[HSE06] lead tin titanium oxide (Pb2SnTiO6) (P4mm, No. 99), under 6 GPa pressure: theoretical smallest direct gap = 3.181 eV
[GW (G₀W₀@PBE)] PbGeTi2O6 (I4mm, No. 107): theoretical smallest direct gap = 3.716 eV
[r²SCAN] Ca2Cs2Cl5Br (Cmmm, No. 65): theoretical smallest direct gap = 5.804 eV
[r²SCAN] HfSn3O8 (Cmmm): theoretical smallest direct gap = 1.691 eV
[GW (G₀W₀@PBE)] wurtzite GaP (P6_3mc, No. 186): theoretical smallest direct gap = 1.910 eV [measured: GaP (P63mc): band gap 2.19 eV (nanostructure, film, 10 K, photoluminescence excitation)]
[LDA] Ge2Sb2Se5 (Cm, No. 8), (010) biaxial strain, ε = +1.6% (remark: doubtful: the gap is so narrow that the bands may be crossed or inverted): theoretical smallest direct gap = 0.308 eV
[PBEsol] lead zirconium oxide (PbZrO3) (Amm2, No. 38), +1.6% biaxial strain in (001), no Poisson relaxation: theoretical smallest direct gap = 2.829 eV
[HSE06@PBE] Na2KPS4 (I-42m, No. 121): theoretical smallest direct gap = 3.771 eV
[GW (G₀W₀@PBE)] HfSSe (P2/m, No. 10): theoretical smallest direct gap = 1.392 eV
[vdW-DF-cx] double perovskite MoZnBa2O6: theoretical smallest direct gap = 2.312 eV
[optB88-vdW] CaSrAsI (Pmm2, No. 25), (001) biaxial strain, ε = +1%: theoretical smallest direct gap = 1.024 eV
[PBE0@PBE] SnSi5C6 (Pm, No. 6), (001) biaxial strain, ε = +1.5%: theoretical smallest direct gap = 2.716 eV
[PBE] zirconium tin sulfide (ZrSn3S8) (R-3m, No. 166), uniaxially strained by -0.8% along [0001]: theoretical smallest direct gap = 0.766 eV
[HSE06@PBE] SiGeN2O (Cc, No. 9): theoretical smallest direct gap = 5.196 eV
[r²SCAN+rVV10] CaPbF4 (R-3m), +2% biaxial strain in the (0001) plane: theoretical smallest direct gap = 5.357 eV
[r²SCAN] Sn2Pb2S3Se (R3m, No. 160), applied [0001]–[1-100] shear of +5.4%: theoretical smallest direct gap = 0.644 eV